- Rb₂InBr₅ [P4/mmm]: PBEsol volume 38 Å³/atom
- Sc₂Sb₂Se₃S₃ [Pm]: LDA volume 23 Å³/atom
- t-hafnium dioxide: HSE06 volume 11 Å³/atom; vs expt.: HfO2 (P21/c): volume 11.53 Å³/atom (diffraction)
- IrNi₆Cu₅ [Immm]: PET-OMat-S (machine-learned potential) volume 11 Å³/atom
- LaFI₂ [P6₃/mmc]: rev-vdW-DF2 volume 31 Å³/atom
- Mn₂Co₄PdPtNi₈ [I4̄2m]: PET-OMat-S (machine-learned potential) volume 12 Å³/atom
- Hf₂ZrIrN [Cmcm]: PET-OMat-S (machine-learned potential) volume 17 Å³/atom
- Sn₃S₄Se₂ [R3]: rVV10 volume 25 Å³/atom
- IrRh₅Pt₂Al₈ [Fmmm]: PBEsol volume 13 Å³/atom
- Sn₃PbF₁₂ [P4/mmm]: PBEsol volume 21 Å³/atom
- Pd3MnPtNi7 [Pmm2]: PBEsol volume 12 Å³/atom
- BaSeAs₂O₈ [C2/m]: r²SCAN volume 15 Å³/atom
- ZnCdHg2S3Se [Pm]: PBEsol volume 24 Å³/atom
- MnFe₂Pt [I4/mmm]: PBEsol (remark: not the ground state) volume 13 Å³/atom
- Nb₄Cu₈Al₃Ga [I4/mmm]: BEEF-vdW volume 14 Å³/atom
- Nb₂Mo₂WAl [Cm]: PET-OMat-S (machine-learned potential) volume 17 Å³/atom
- CsVSSe₂ [P1̄]: r²SCAN volume 30 Å³/atom
- MgBeGe2P4 [C2]: PBEsol volume 20 Å³/atom
- Pd4AgHg2 [Immm]: r²SCAN volume 17 Å³/atom
- Y₃AuAl₃Ge₂ [P6̄2m]: PBEsol volume 20 Å³/atom
- alpha-cadmium diphosphide: HSE06 volume 23 Å³/atom; vs expt.: volume 23.07 Å³/atom (diffraction)
- pyrochlore indium digermanate: r²SCAN volume 11 Å³/atom; vs expt.: In2Ge2O7 (C2/m): volume 12.54 Å³/atom (diffraction)
- MgYPt₂ [Fm3̄m]: r²SCAN volume 19 Å³/atom
- CoNiCu₆Al₄ [C2/m]: EAM (force field) volume 13 Å³/atom